barium zinc fluoride (R3̄m) was studied in DFT-LDA, where its mean atomic volume equals 14.0 Å³ per atom. Experiment gives BaZnF4 (Cmc21) a volume of 14.79 Å³/atom (10 K, diffraction).
Within PBE+U, Tl4MnBiF9 (Pmc21) is found to have a mean atomic volume of 19.4 Å³ per atom.
Within PET-OMAD-S (machine-learned potential), Pb₅S₂Se₂Te (I4mm) (20% unlike-species pairs, I4mm ordering) is found to have a mean atomic volume of 28.6 Å³ per atom.
Within SevenNet-l3i5 (machine-learned potential), CdZnTe₂ (R3̄m) is found to have a mean atomic volume of 26.4 Å³ per atom.
Within GGA-PBE, VSi₂C₃ (P3m1) is found to have a mean atomic volume of 10.9 Å³ per atom.
Within GGA-PBE, Hf₃ZrO₈ (I4̄2m) is found to have a mean atomic volume of 11.3 Å³ per atom.
W3MoB8 (P3m1) (-1.6% uniaxial strain along [0001]) was studied in MACE-MPA-0 (machine-learned potential), where its mean atomic volume equals 9.2 Å³ per atom.
Within PET-OMat-S (machine-learned potential), SnSi₄C₅ (P3m1) is found to have a mean atomic volume of 11.6 Å³ per atom.
Zr₂WTiSi₄ (Pm) (uniaxial strain ε = -0.8% along [100]) was studied in DFT-LDA, where its mean atomic volume equals 15.3 Å³ per atom.
Within PET-OMat-S (machine-learned potential), Mg₃Zn₅SSe₇ (Pm) is found to have a mean atomic volume of 24.4 Å³ per atom.
Within GGA-PBEsol, Fe₅Co₃ (C2/m) is found to have a mean atomic volume of 11.0 Å³ per atom.
Within MACE-MPA-0 (machine-learned potential), SrCuP (P6₃/mmc) is found to have a mean atomic volume of 20.9 Å³ per atom.
rock-salt yttrium nitride (Fm3̄m) was studied in DFT-LDA, where its mean atomic volume equals 14.0 Å³ per atom. Experimentally, it has a volume of 14.65 Å³/atom (diffraction).
jadeite (NaAlSi2O6) (C2/c) (-0.75% biaxial strain in the (001) plane) was studied in r²SCAN, where its mean atomic volume equals 9.9 Å³ per atom. When unstrained NaAlSi2O6 (C2/c) is measured, the volume is 10.04 Å³/atom (250 K, diffraction).
CuAu-ordered Ga₂SbAs (P4̄m2) was studied in GGA-PBEsol, where its mean atomic volume equals 25.5 Å³ per atom.
Within rev-vdW-DF2, PtReS₄ (P2/m) is found to have a mean atomic volume of 18.0 Å³ per atom.